LiLaSe2 (P21/c, monoclinic) by HSE -> computed bandgap energy 2.21 eV
CuBiSbAs (P4/mmm) by r²SCAN -> computed bandgap energy 0.00 eV
SbAs3Se6 (P21/m) by an optimally tuned hybrid with spin-orbit coupling -> computed bandgap energy 0.85 eV
BiGaTeO6 (P-31c, trigonal) by r2SCAN+rVV10 -> computed bandgap energy 2.76 eV [measured: BiGaTeO6 (P312): band gap 3.49 eV (298 K, UV-vis diffuse reflectance)]